| crystal | space group | case | functional | remark | result | expt. |
|---|---|---|---|---|---|---|
| rhombohedral AgF4Sc | R-3m | - | PET-MAD-S 1.6+D3(BJ) (machine-learned potential) | - | enthalpy of formation -3.21 eV atom⁻¹ | - |
| monoclinic AlGa4InN6 | Cm | - | PBEsol | - | hole conductivity effective mass (directional harmonic mean) 0.483 m_0 | - |
| orthorhombic Br3CsPb | - | +2% uniaxial strain along [100] | MACE-MPA-0+D3(BJ) (machine-learned potential) | - | total energy per atom referenced to zero strain 0.528 meV per atom; tension-positive uniaxial stress 0.219 GPa | - |
| monoclinic HfN3Nb2 | C2/m | - | r²SCAN | - | enthalpy of formation -1.49 eV atom⁻¹ | - |
| trigonal CN2Nb2V | P-3m1 | - | LDA (VWN) | - | magnetic moment 0.00 μ_B/atom | - |
| wurtzite InSb | P63mc | - | PBE | - | lattice constant a 4.662 Å; c 7.670 Å; crystal density 5.443 g/cm³; average nearest-neighbor distance 2.860 Å; shortest Sb nearest-neighbour distance 2.860 Å; longest Sb bond length in the first coordination shell 2.869 Å | InSb (P63mc): a = 4.571, c = 7.522 Å (nanostructure, X-ray diffraction); InSb (cubic -43m, F-43m): density 5770 kg/m³ |
| gray tin (Sn) | - | - | PBE | - | ν_H 0.261; hardness (Vickers, empirical estimate) 3.069 GPa; longitudinal wave velocity of the polycrystalline aggregate 3.427 km/s; speed of sound (shear waves, polycrystal) 1.950 km/s; Debye temperature from elastic wave velocities 193.9 K | Debye temperature 210 K (gray); Sn (I41/amd): Poisson's ratio 0.33 (293 K, annealed), Vickers hardness 5 kgf/mm², longitudinal speed of sound 3.32 km/s (298 K), transverse speed of sound 1609 m/s |
| WSeTe | - | sheet | PBE | doubtful | ionisation energy 5.27 eV | - |
| orthorhombic EuSnZn | Immm | - | MACE-MPA-0 (machine-learned potential) | - | enthalpy of formation -0.50 eV atom⁻¹ | - |
| trigonal Au2GaScSe4 | P-3m1 | - | SevenNet-0 (machine-learned potential) | - | elastic stiffness constant C44 2.54 GPa; ν_H 0.404; longitudinal wave velocity of the polycrystalline aggregate 3.202 km/s; speed of sound (shear waves, polycrystal) 1.285 km/s; Debye temperature from elastic wave velocities 145.8 K | - |
| tetragonal Cd2MgO4Sn | P4mm | at 5 GPa | PBE | - | volume change -10.01 % | - |
| Ta5NbV2C8 | P2/m | - | PET-MAD-S 1.6 (machine-learned potential) | without LO-TO splitting | highest phonon wavenumber at q = 0 (without LO–TO splitting) 704 cm^-1 | - |
| hexagonal MoS4Sn | P-6m2 | -0.75% biaxial strain in the (0001) plane | PBEsol0 | - | calculated E_g 1.34 eV | - |
| TiScAl2O6 | R3 | - | SevenNet-0 (machine-learned potential) | - | elastic stiffness constant C44 81.66 GPa; ν_H 0.310; longitudinal wave velocity of the polycrystalline aggregate 8.509 km/s; speed of sound (shear waves, polycrystal) 4.466 km/s; Debye temperature from elastic wave velocities 690.8 K | - |
| InGa2ScN4 | P-42m | -2% uniaxial strain along [100] | GFN1-xTB (tight binding) | - | total energy per atom referenced to zero strain 1.124 meV per atom; tension-positive uniaxial stress -1.477 GPa | - |
| trigonal NbS8Sn2W | P3m1 | - | r2SCAN+rVV10 | doubtful: it includes the strain energy of another functional's geometry | enthalpy of formation -0.61 eV atom⁻¹ | - |